Compound; Space group; System; Theory; Remark; Computed bandgap energy [eV]; expt.
ordered Ba0.5Sr0.5ZnOS; No. 38; -; DFT (LDA); -; 2.10; -
Na2TeO3; No. 147; -; DFT-PBEsol; -; 3.21; -
(1 1 1)-oriented diamond-cubic Ge surface; -; d_slab = 16.6 Å, hydrogen termination; DFT-PBE; -; 0.19; -
(11-20)-oriented wurtzite SiC surface; -; d_slab = 9.2 Å, hydrogen termination; PBE+D3(BJ); -; 2.91; bulk SiC (2H, P63mc): band gap = 3.2 eV
(1 1 0)-oriented Pd surface; No. 225; thickness t = 4.1 Å; optB88-vdW; -; 0.00; bulk Pd (Fm-3m): band gap = 0 eV (a metal, no gap)
MgTe; -; (10-10)-oriented film, thickness ~7 Å, S replacing the outermost Te atoms; DFT-HSE06; -; 2.20; -
(11-20)-oriented CdSnTe2 surface; No. 166; thickness t = 8.7 Å; optB88-vdW; doubtful: the gap is so narrow that the bands may be crossed or inverted; 0.06; -
Pb3SSe2; No. 71; -; DFT-PBEsol; -; 0.16; -
ordered AgAsS1.5Te1.5; No. 8; -; HSE03; -; 0.00; -
KAg3Se2; C2/m; (110) surface, 8.5 Å film; DFT-PBE; -; 1.88; bulk KAg3Se2 (C2/m): band gap = 1.0 eV (powder, UV-vis spectroscopy)
Cu3AgO2; No. 166; -; DFT-HSE06; -; 1.86; -
BiSbSe2Te; No. 160; 2D sheet, 2L; DFT (LDA); -; 0.47; bulk BiSbSe2Te (phase not stated): band gap = 0.3 eV (single crystal, approximate, bulk gap of topological insulator)
Zn5CdO6; No. 146; -; DFT-r2SCAN; -; 0.91; -
(11-20)-oriented GaCuSSe surface; No. 156; thickness t = 5.9 Å; DFT-PBE; -; 0.68; bulk GaCuSSe (I-42d): optical gap = 1.92 eV (absorption)
(1 1 0)-oriented Ti2Hf surface; No. 12; thickness t = 8.8 Å; DFT-PBE; -; 0.00; -
CoFe3; P4/mmm; (110) surface, 5.9 Å film; PW91; -; 0.00; -
ordered Na0.25Li0.75F; No. 221; -; DFT-PBE; -; 7.42; -
B4N3P; No. 166; 2D sheet, 3L; GLLB-SC; -; 4.78; -
MoSSe; No. 164; 2D sheet, 2L; DFT-PBE; -; 0.88; MoSSe (Janus 1H monolayer, P3m1): optical gap = 1.75 eV (monolayer, 77 K, photoluminescence)
GaN; -; (10-10) film, about 8 Å thick, with In for the outermost Ga; HSE06@PBE; -; 1.28; -
(0 1 0)-oriented GaInS3 surface; No. 9; thickness t = 10.0 Å; rSCAN; -; 0.79; bulk GaInS3 (P61): band gap = 2.73 eV (imaging spectroscopic ellipsometry)
(10-11)-oriented CaAl2Si2-type Cd2BaAs2 surface; No. 164; thickness t = 13.9 Å; HSE06@PBE; -; 0.92; bulk Cd2BaAs2 (P-3m1): band gap = 0.73 eV (powder, photoluminescence)
NaLiSe; F-43m; (110) surface, 4.6 Å film; HSE06@PBE; doubtful: the cells may differ in a second way, such as a distortion that only some of them made, so their differences needn't come from the stated change; 3.17; -
Al2ZnMg2Si3N8; No. 6; -; HSE06@PBE; -; 3.64; -
cuprite (Cu2O); -; (1 1 1) slab, thickness t = 4.9 Å; DFT-PBE; -; 0.77; bulk Cu2O (Pn-3m): band gap = 2.17 eV (300 K, direct)
(0 0 1)-oriented Al9Nb2Ta surface; No. 71; thickness t = 5.7 Å; DFT-r2SCAN; -; 0.00; -
AuBi2; -; (111) film, about 8 Å thick, with Sb for the outermost Bi; r2SCAN+rVV10; -; 0.00; -
CuPt-ordered InAlP2; R3m; -; HSE06@PBE; -; 2.06; Al0.5In0.5P (alloy, F-43m): smallest direct gap = 2.69 eV (film, 5 K)
Ti3Pt3GeSi2; P-62m; -; DFT-PBE; -; 0.00; -
ZnSe; No. 119; -; HSE06@PBE; -; 2.29; ZnSe (zincblende, F-43m): band gap = 2.7 eV (298 K)
(0 1 0)-oriented ordered Ga0.75Al0.25N surface; No. 8; thickness t = 6.4 Å; DFT-PBE; -; 1.94; Ga0.75Al0.25N (alloy): optical gap = 4.2 eV (film, nanostructure, 10 K, approximate absorption edge, waveguide layer in GaN quantum dot heterostructure, photoluminescence excitation)
ordered Si0.625Ge0.375; No. 215; -; B3LYP; -; 1.74; -